First-principles data

AgSb₂Au (space group Cmmm); LDA; lattice constant a 3.072 Å; cell length b 5.649 Å; lattice parameter c 9.925 Å; density 10.57 g/cm3; nearest-neighbor distance averaged over all atoms 2.909 Å; shortest Au–X distance (X in the first shell) 2.900 Å
SnHf₃O₈ (space group P4̄m2), under an applied pressure of 12 GPa; PBE; lattice constant a 3.538 Å; lattice parameter c 10.30 Å; density 10.07 g/cm3; nearest-neighbor distance averaged over all atoms 2.045 Å
Mg2MnGaO5 (space group Ima2); PBE+U; lattice constant a 13.55 Å; cell length b 5.297 Å; lattice parameter c 5.397 Å
TiSO5 (space group Pnma), at 4.5 GPa; PBEsol; lattice constant a 11.00 Å; cell length b 5.176 Å; lattice parameter c 6.471 Å; density 2.884 g/cm3; nearest-neighbor distance averaged over all atoms 1.552 Å; shortest Ti–X distance (X in the first shell) 1.768 Å; vs experiment: TiSO5 (phase not stated) at ambient pressure: density 2.96 g/cm³; TiSO5 (Pnma): a = 10.953, b = 5.152, c = 6.426 Å (298 K, diffraction, on the paper's own axes)
WCa₃O₆ (space group R3̄), under an applied pressure of 8 GPa; PBEsol; lattice constant a 9.173 Å; lattice parameter c 10.68 Å; density 5.122 g/cm3; nearest-neighbor distance averaged over all atoms 2.012 Å; shortest O–X distance (X in the first shell) 1.916 Å; d_max from O to its first coordination shell 1.924 Å
In₈TeSSe₆ (space group Cm), (100)-plane biaxial strain: +1.6%; r2SCAN+D3(BJ); lattice constant a 34.30 Å; cell length b 4.106 Å; lattice parameter c 7.100 Å; density 5.267 g/cm3; nearest-neighbor distance averaged over all atoms 2.651 Å; shortest In–X distance (X in the first shell) 2.565 Å
Sr2TiRuO6 (space group I4/m); PBEsol; lattice constant a 5.505 Å; lattice parameter c 7.820 Å; density 5.889 g/cm3; nearest-neighbor distance averaged over all atoms 2.087 Å; shortest O–X distance (X in the first shell) 1.944 Å; d_max from O to its first coordination shell 1.964 Å
Ta4CN (space group P31m), +0.5% biaxial strain in the (0001) plane; PBEsol; lattice constant a 5.338 Å; lattice parameter c 9.768 Å; density 15.49 g/cm3; nearest-neighbor distance averaged over all atoms 2.156 Å; shortest N–X distance (X in the first shell) 2.147 Å; d_max from N to its first coordination shell 2.169 Å
ZnTe (space group P6₄22); PBEsol; lattice constant a 4.266 Å; lattice parameter c 9.575 Å; density 6.371 g/cm3; nearest-neighbor distance averaged over all atoms 2.664 Å; vs experiment: ZnTe (F-43m): density 5.636 g/cm³ (300 K)
AlCo₃ (space group P6̄m2); PBEsol; lattice constant a 2.565 Å; lattice parameter c 7.780 Å; density 7.634 g/cm3; nearest-neighbor distance averaged over all atoms 2.429 Å
tetragonal WPbO₄, under an applied pressure of 6 GPa; r2SCAN; lattice constant a 5.386 Å; lattice parameter c 11.63 Å; density 8.955 g/cm3; nearest-neighbor distance averaged over all atoms 1.909 Å; vs experiment: WPbO4 (I41/a) at ambient pressure: a = 5.5, c = 12.12 Å (diffraction); WPbO4 (scheelite, I41/a) at ambient pressure: density 8.3 g/cm³ (single crystal)
BiSbTe4 (space group P-6m2); PBE+D3(BJ); lattice constant a 4.054 Å; lattice parameter c 13.01 Å; density 7.545 g/cm3; nearest-neighbor distance averaged over all atoms 3.108 Å
2H-WTe₂, (0001)-plane biaxial strain: -3%; rev-vdW-DF2; lattice constant a 3.443 Å; lattice parameter c 14.33 Å; density 9.909 g/cm3; nearest-neighbor distance averaged over all atoms 2.728 Å; shortest W–X distance (X in the first shell) 2.728 Å; d_max from W to its first coordination shell 2.728 Å; vs experiment: unstrained WTe2 (orthorhombic, Pmn21): density 9.43 g/cm³ (298 K)
MoSSe, sheet; PBEsol; lattice constant a 3.203 Å; cell length b 5.537 Å; nearest-neighbor distance averaged over all atoms 2.430 Å; thickness excluding van der Waals radii 3.429 Å; shortest Mo–X distance (X in the first shell) 2.385 Å; d_max from Mo to its first coordination shell 2.520 Å
BaCaTi2O6 (space group P4/mmm), -1.2% biaxial strain in the (110) plane; LDA; lattice constant a 3.872 Å; lattice parameter c 7.647 Å; density 5.347 g/cm3; nearest-neighbor distance averaged over all atoms 2.064 Å; shortest Ba–X distance (X in the first shell) 2.711 Å; d_max from Ba to its first coordination shell 2.799 Å
PdAg3Au2Sn2 (space group Pm), +0.5% biaxial strain in the (010) plane; PBE; lattice constant a 5.199 Å; cell length b 4.773 Å; lattice parameter c 6.101 Å; density 11.64 g/cm3; nearest-neighbor distance averaged over all atoms 2.924 Å; shortest Ag–X distance (X in the first shell) 2.916 Å
Ti₃Zr₂N₅ (space group C2/m); r2SCAN; lattice constant a 10.32 Å; cell length b 3.108 Å; lattice parameter c 7.613 Å; density 6.183 g/cm3; nearest-neighbor distance averaged over all atoms 2.126 Å; cell angle beta (conventional cell) 119.4 °
Ga₂B₂N₃Sb (space group Pmm2), under an applied pressure of 2 GPa; rev-vdW-DF2; lattice constant a 3.191 Å; lattice parameter c 5.714 Å; density 4.919 g/cm3; nearest-neighbor distance averaged over all atoms 1.663 Å; avg. NN distance at the Sb site (2 neighbors) 2.027 Å
AgIrMoW (space group Pmm2), uniaxially strained by +0.8% along [100]; LDA; lattice constant a 2.760 Å; cell length b 4.437 Å; lattice parameter c 4.879 Å; density 16.12 g/cm3; nearest-neighbor distance averaged over all atoms 2.734 Å; shortest Mo–X distance (X in the first shell) 2.731 Å
PtNiGeSi (space group Pm), +2% biaxial strain in the (100) plane; PBEsol; lattice constant a 5.377 Å; cell length b 3.543 Å; lattice parameter c 5.993 Å; density 10.31 g/cm3; nearest-neighbor distance averaged over all atoms 2.369 Å; shortest Pt–X distance (X in the first shell) 2.378 Å
cubic AlLaO₃ (space group Pm3̄m), uniaxially strained by +3% along [111]; PBEsol; lattice constant a 3.795 Å; density 6.501 g/cm3; nearest-neighbor distance averaged over all atoms 2.049 Å; shortest O–X distance (X in the first shell) 1.898 Å; d_max from O to its first coordination shell 1.898 Å; mean ε_trans -0.552 %; vs experiment: unstrained AlLaO3 (E2_1 (perovskite type), Pm-3m): a = 3.79 Å (listed as cubic, diffraction); unstrained AlLaO3 (perovskite, R-3c): density 6.532 g/cm³ (from unit-cell volume)
Cd₂ZnMgO₄ (space group Cmc2₁), (010)-plane biaxial strain: -3.6%; r2SCAN; lattice constant a 6.535 Å; cell length b 12.55 Å; lattice parameter c 5.288 Å; density 5.798 g/cm3; nearest-neighbor distance averaged over all atoms 2.008 Å; shortest O–X distance (X in the first shell) 1.937 Å
Al₉Mn₃Nd₂ (space group Cmcm); PBE; lattice constant a 13.14 Å; cell length b 7.705 Å; lattice parameter c 9.740 Å
Al₃Ga₄ScN₈ (space group Pm); r2SCAN; lattice constant a 5.526 Å; cell length b 3.193 Å; lattice parameter c 10.34 Å; density 4.702 g/cm3; nearest-neighbor distance averaged over all atoms 1.921 Å; cell angle beta (conventional cell) 90.22 °
NbVCN (space group R3m); PBE; lattice constant a 3.059 Å; lattice parameter c 14.91 Å; density 7.004 g/cm3; nearest-neighbor distance averaged over all atoms 2.118 Å
PbGeP₂ (space group P3m1); r2SCAN+D3(BJ); lattice constant a 3.801 Å; lattice parameter c 8.684 Å; density 5.224 g/cm3; nearest-neighbor distance averaged over all atoms 2.406 Å; shortest P–X distance (X in the first shell) 2.292 Å; d_max from P to its first coordination shell 2.407 Å
TlO₄Cl (space group F4̄3m); PBE; lattice constant a 7.784 Å; density 4.278 g/cm3; nearest-neighbor distance averaged over all atoms 1.768 Å; vs experiment: a = 7.72 Å (cubic, high-temperature phase, above 266 C); TlO4Cl (Pnma): density 4.89 g/cm³ (288 to 298 K)
GaInHgTe₄ (space group I4̄), (001)-plane biaxial strain: +0.75%; PBE; lattice constant a 6.463 Å; lattice parameter c 12.11 Å; density 5.880 g/cm3; nearest-neighbor distance averaged over all atoms 2.731 Å; shortest Ga–X distance (X in the first shell) 2.676 Å; d_max from Ga to its first coordination shell 2.676 Å
Nb₂ZrHf₂N₅ (space group R3̄m); PBE; lattice constant a 3.175 Å; lattice parameter c 39.19 Å; density 10.25 g/cm3; nearest-neighbor distance averaged over all atoms 2.242 Å; shortest N–X distance (X in the first shell) 2.231 Å; d_max from N to its first coordination shell 2.315 Å
Hf2ZrO6 (space group P-3m1); PBEsol; lattice constant a 3.570 Å; lattice parameter c 8.746 Å; density 9.361 g/cm3; nearest-neighbor distance averaged over all atoms 2.184 Å
GeSiO₄ (space group Pmn2₁); LDA; lattice constant a 2.772 Å; cell length b 8.574 Å; lattice parameter c 4.264 Å; density 5.396 g/cm3; nearest-neighbor distance averaged over all atoms 1.803 Å
GaLiAsCl (space group I2₁2₁2₁), under an applied pressure of 6 GPa; PBE; lattice constant a 5.782 Å; cell length b 5.939 Å; lattice parameter c 9.267 Å; density 3.904 g/cm3; nearest-neighbor distance averaged over all atoms 2.325 Å; shortest As–X distance (X in the first shell) 2.339 Å